Computed values

When α-Sr3(PO4)2 in R-3m is calculated with r²SCAN, the volume is 12.8 Å³/atom. Measurements on Sr3(PO4)2 (R-3m) find a volume of 12.76 Å³/atom (300 K, diffraction).

When lithium indium oxide in P4/nmm, tetragonal is calculated with r²SCAN, the volume is 11.4 Å³/atom.

We ran LAK on P3 Rb1 Zn4 in P4/mmm, tetragonal and found that its volume is 21.3 Å³/atom. In the lab, P3 Rb1 Zn4 (P4/mmm) shows a volume of 20.74 Å³/atom (200 K, diffraction).

When B6 Mo5 in Cmmm, orthorhombic is calculated with r²SCAN, the volume is 9.8 Å³/atom.

When As1 In1 Pd5 in P4/mmm, tetragonal is calculated with r²SCAN, the volume is 16.2 Å³/atom.

When CePd2Ge2 in I4/mmm is calculated with r²SCAN, the volume is 19.1 Å³/atom.

We ran r²SCAN on δ-Ni2Al3 and found that its volume is 13.5 Å³/atom.

We ran r²SCAN on skutterudite-type nickel triphosphide and found that its volume is 14.8 Å³/atom. In the lab, it shows a volume of 14.92 Å³/atom (diffraction).

We ran r2SCAN+rVV10 on rock-salt yttrium phosphide and found that its volume is 22.7 Å³/atom. Measurements on it find a volume of 22.57 Å³/atom (diffraction).

We ran r²SCAN on Hg1 Li2 Se4 Sn1 in I-42m, tetragonal and found that its volume is 26.2 Å³/atom.

When Al10 Mg1 O16 in C2/m, monoclinic is calculated with r²SCAN, the volume is 9.2 Å³/atom.

We ran vdW-DF3-opt2 on CdI2-type titanium ditelluride and found that its volume is 26.3 Å³/atom. In experiments on it, the volume is 26.76 Å³/atom (diffraction).

When Gd1 Hg3 in P63/mmc, hexagonal is calculated with PBEsol, the volume is 23.0 Å³/atom.

We ran r2SCAN+rVV10 on Hg2Zn2TeS3 in C2 and found that its volume is 24.2 Å³/atom.

We ran r²SCAN on Bi4Ta2O11 in P-1 and found that its volume is 14.6 Å³/atom.

We ran r²SCAN on Ga7 In1 N8 in Cm, monoclinic and found that its volume is 11.9 Å³/atom.

When Ca2 Ga1 N4 Sb1 in P21, monoclinic is calculated with r²SCAN, the volume is 14.3 Å³/atom.

When Mo2TeSe3 in P3m1 is calculated with r2SCAN+rVV10, the volume is 21.8 Å³/atom.

We ran r²SCAN on Mo1 Nb2 Ti3 in P21/m, monoclinic and found that its volume is 17.0 Å³/atom.

When Al4 Ni15 V1 in P4/mmm, tetragonal is calculated with r²SCAN, the volume is 10.9 Å³/atom.

We ran r2SCAN+U on Au1 Cr1 O4 in P-1, triclinic and found that its volume is 11.5 Å³/atom.

We ran r2SCAN+U on spinel CdFe2O4 in Fd-3m and found that its volume is 11.9 Å³/atom.

When Ag2 Hg1 S2 Se2 Sn1 in C2, monoclinic is calculated with r2SCAN+rVV10, the volume is 25.8 Å³/atom.

When Ba3As14 in P21/c is calculated with r²SCAN, the volume is 29.0 Å³/atom. Measurements on it find a volume of 27.58 Å³/atom (diffraction).

When Lu1 Mn1 Pb2 in Pbam, orthorhombic is calculated with r²SCAN, the volume is 24.0 Å³/atom.

We ran r²SCAN on Mo1 N6 Ti5 in P-3m1, trigonal and found that its volume is 9.6 Å³/atom.

When Cd1 Cu2 Se2 Si1 Te2 in Fmm2, orthorhombic is calculated with r²SCAN, the volume is 25.1 Å³/atom.

When Al1 Ir3 Mn2 in Cmmm, orthorhombic is calculated with r²SCAN, the volume is 13.8 Å³/atom.

When Cu3 Mg1 O14 V4 in P1, triclinic is calculated with r2SCAN+U, the volume is 13.4 Å³/atom.

When Rb2AsCl5 in I4mm is calculated with r2SCAN+rVV10, the volume is 29.9 Å³/atom.

When Ag2 Cd1 Si1 Te4 in I-42m, tetragonal is calculated with r2SCAN+rVV10, the volume is 31.0 Å³/atom.

When Hf2 Mo1 O6 in P-1, triclinic is calculated with r2SCAN+U, the volume is 11.2 Å³/atom.